Crystal	Space group	Case	Functional	Result	experiment
TbVO4	I41/amd	-	r²SCAN+D4	lattice parameter along the a axis 7.138 angstrom; c lattice constant 6.283 angstrom	a = 7.179, c = 6.324 Å (zircon)
B11 TiAu	-	-	r²SCAN+D4	lattice parameter along the a axis 3.318 angstrom; c lattice constant 6.067 angstrom	a = 3.335, c = 6.028 Å
sillenite Bi12TiO20	-	single point on the r2SCAN geometry	G0W0 from HSE06	theoretical E_gap 4.03 eV	band gap = 3.1 eV (optical absorption edge)
α-CdSO4	-	-	vdW-DF2	theoretical E_gap 2.69 eV	-
CsCl-type YRh	-	-	SCAN	lattice parameter along the a axis 3.403 angstrom	a = 3.41 Å (CsCl type, 298 K)
fluorite CdF2	Fm-3m, No. 225	-	r²SCAN-L	formation energy from the elements -2.39 eV/atom	formation enthalpy = -700.4 kJ/mol (298 K, fluorine bomb calorimetry)
skutterudite CeRu4P12	-	-	r²SCAN0	theoretical E_gap 0.81 eV	band gap = 0.08 eV (filled skutterudite, NMR)
HoN	Fm-3m	-	rVV10	volume 14.8 Å3/atom	volume = 14.44 Å³/atom (diffraction)
SnGeS3	P2_1/c, No. 14	-	HSE06+D3	lattice parameter along the a axis 7.125 angstrom; lattice constant b 9.931 angstrom; c lattice constant 6.810 angstrom; interaxial angle β 105.33 °	b = 10.22, c = 6.873 Å (on the paper's own axes)
Cs2CuNbSe4	Fddd, No. 70	-	vdW-DF3-opt2	formation energy from the elements -0.99 eV/atom	-
minium (Pb3O4)	-	-	HSEsol	formation energy from the elements -1.00 eV/atom	formation enthalpy = -718.6 kJ/mol, or -1.064 eV/atom (298 K, Kubaschewski thermochemical tables)
MgO	Fm-3m	-	revPBE+D3	lattice parameter along the a axis 4.197 angstrom	a = 4.213 Å (face-centred cubic)